{"formula": "Cd2SSe", "sg": "R-3m", "xc": "PET-OMat-S (machine-learned potential)", "volume [Å^3/atom]": 22.3}
{"formula": "TiGeSi2N4O2", "sg": "P1", "xc": "PBEsol", "lattice parameter a [Å]": 5.069, "unit-cell parameter b [Å]": 5.491, "c lattice constant [Å]": 5.508, "D_calc [g cm⁻³]": 3.229, "nearest-neighbor distance averaged over all atoms [Å]": 1.711, "shortest bond length from Ti to its first coordination sphere [Å]": 1.811}
{"formula": "GaAl5P6", "sg": "Cm", "case": "[010] axis strained by -2.4%, remaining dimensions unchanged", "xc": "LDA", "hole effective mass mh* harmonically averaged over directions [m0]": 0.310}
{"formula": "NbSiO4", "sg": "P2", "xc": "BLYP", "formation energy from the elements [eV atom⁻¹]": -2.56}
{"formula": "W3MoS8", "sg": "P-6m2", "xc": "PBEsol", "theoretical E_gap [eV]": 0.79, "measured": "Mo0.25W0.75S2 (alloy, P63/mmc): optical gap = 1.9 eV (1 layer, reflectance contrast at room temperature)"}
{"formula": "TiMoSe2Te2", "sg": "P3m1", "case": "on the lattice of WMoSe2Te2", "xc": "r2SCAN+D3(BJ)", "near-Fermi-level density of states (DOS, window half-width ≈ 0.2 eV) [states/eV per atom]": 0.280}
{"formula": "layered lithium cobaltate", "sg": "R-3m", "case": "(0001)-plane biaxial strain: +3%", "xc": "HSE06", "theoretical E_gap [eV]": 3.96}
{"formula": "VWGe2Si2", "sg": "P4/mmm", "case": "+2% biaxial strain in the (001) plane", "xc": "optB86b-vdW", "volume [Å^3/atom]": 14.6}
{"formula": "GaBSb2", "sg": "P-4m2", "xc": "PBEsol", "remark": "without LO-TO splitting", "highest phonon wavenumber at q = 0 (without LO–TO splitting) [cm⁻¹]": 520}
{"formula": "Ta5MoC6", "sg": "P-3m1", "xc": "PET-MAD-S 1.6 (machine-learned potential)", "remark": "without LO-TO splitting", "highest phonon wavenumber at q = 0 (without LO–TO splitting) [cm⁻¹]": 630}
{"formula": "HfZrO4 (HZO)", "sg": "P-4m2", "case": "under uniaxial strain of -1.6% in the [110] direction", "xc": "r²SCAN", "theoretical lowest direct bandgap [eV]": 4.840}
{"formula": "HfZrVN3", "sg": "P3m1", "xc": "r²SCAN", "remark": "doubtful", "lattice parameter a [Å]": 3.155, "c lattice constant [Å]": 7.512, "D_calc [g cm⁻³]": 9.297, "nearest-neighbor distance averaged over all atoms [Å]": 2.180, "shortest bond length from Zr to its first coordination sphere [Å]": 2.228, "largest Zr–ligand distance in the first coordination shell [Å]": 2.309}
{"formula": "Hf2ZrTiO8", "sg": "P-42m", "xc": "PBE", "theoretical lowest direct bandgap [eV]": 3.485}
{"formula": "PdFe", "sg": "R-3m", "xc": "r²SCAN", "remark": "not the ground state; doubtful: it includes the strain energy of another functional's geometry", "formation energy from the elements [eV atom⁻¹]": 0.08}
{"formula": "SrCuOS", "sg": "Pm", "case": "under uniaxial strain of -2% in the [100] direction", "xc": "RPBE", "near-Fermi-level density of states (DOS, window half-width ≈ 0.2 eV) [states/eV per atom]": 0.370}
{"formula": "CsMnSb", "sg": "P4/nmm", "xc": "PBE", "theoretical E_gap [eV]": 0.90}
{"formula": "Sc2GaAl3N6", "sg": "Cm", "case": "under uniaxial strain of -1% in the [001] direction", "xc": "PBEsol", "effective mass of electrons [m0]": 0.29}
{"formula": "KYSn2O6", "sg": "Amm2", "case": "at 2.5 GPa", "xc": "GLLB-SC", "effective mass of electrons [m0]": 0.28}
{"formula": "Ag2PbAsI", "sg": "P3m1", "case": "(0001)-plane biaxial strain: -1.5%", "xc": "PBEsol", "E_strained − E_unstrained [meV atom⁻¹]": 2.531, "half-trace of the in-plane stress tensor (compression negative) [GPa]": -1.004}
{"formula": "3C-silicon carbide", "case": "under uniaxial strain of +1.5% in the [110] direction", "xc": "Vashishta (force field)", "lowest zone-center optical phonon frequency (negative if imaginary) [cm⁻¹]": 864.8}
{"formula": "TaMo3S5Se3", "sg": "P3m1", "xc": "HSE06", "remark": "doubtful", "net magnetic moment μ [μB per atom]": 0.00}
{"formula": "Si2N2O (disilicon dinitride oxide)", "sg": "Cmc2_1", "case": "-4.5% biaxial (001) strain at constant perpendicular cell length", "xc": "PET-MAD-S 1.6 (machine-learned potential)", "E_strained − E_unstrained [meV atom⁻¹]": 41.95, "half-trace of the in-plane stress tensor (compression negative) [GPa]": -12.18}
{"formula": "WMoC", "sg": "P3m1", "case": "[1-100] axis strained by -4.5%, remaining dimensions unchanged", "xc": "PBEsol", "nearest-neighbor distance averaged over all atoms [Å]": 2.060, "shortest bond length from Mo to its first coordination sphere [Å]": 2.057, "largest Mo–ligand distance in the first coordination shell [Å]": 2.089}
{"formula": "GaIn2BN4", "sg": "P3m1", "xc": "PET-OMAD-S (machine-learned potential)", "volume [Å^3/atom]": 12.0}
{"formula": "TiPtS2Se2", "sg": "C2/m", "case": "fixed SnPtS2Se2 cell", "xc": "optB88-vdW", "near-Fermi-level density of states (DOS, window half-width ≈ 0.2 eV) [states/eV per atom]": 0.333}
{"formula": "T2-Mo5B2Si", "case": "pressurized to 5 GPa", "xc": "PBEsol", "volume [Å^3/atom]": 12.2, "measured": "Mo5B2Si (I4/mcm) at ambient pressure: volume = 12.46 Å³/atom (diffraction)"}
{"formula": "Li6SbPTe8", "sg": "Amm2", "xc": "PET-OMat-S (machine-learned potential)", "formation energy from the elements [eV atom⁻¹]": -0.47}
{"formula": "K3LiFe2F9", "sg": "P4/mmm", "xc": "PBE+U", "net magnetic moment μ [μB per atom]": 0.00}
{"formula": "AuInSTe", "sg": "R3m", "xc": "PBE", "lattice parameter a [Å]": 4.333, "c lattice constant [Å]": 21.88, "D_calc [g cm⁻³]": 6.602, "nearest-neighbor distance averaged over all atoms [Å]": 2.574, "shortest bond length from Te to its first coordination sphere [Å]": 2.862, "largest Te–ligand distance in the first coordination shell [Å]": 2.862}
{"formula": "Ti2TaNbSe8", "sg": "C2/m", "xc": "SevenNet-0 (machine-learned potential)", "Voigt–Reuss–Hill shear modulus [GPa]": 34.38, "polycrystalline Young's modulus (Hill) [GPa]": 83.50}
{"formula": "W7Mo", "sg": "P-4m2", "case": "+2% uniaxial strain along [110]", "xc": "PET-MAD-S 1.6 (machine-learned potential)", "E_strained − E_unstrained [meV atom⁻¹]": 5.361, "uniaxial stress σ (positive in tension) [GPa]": 5.279}
{"formula": "Ru3Co", "sg": "Pmm2", "xc": "LAK", "theoretical E_gap [eV]": 0.00}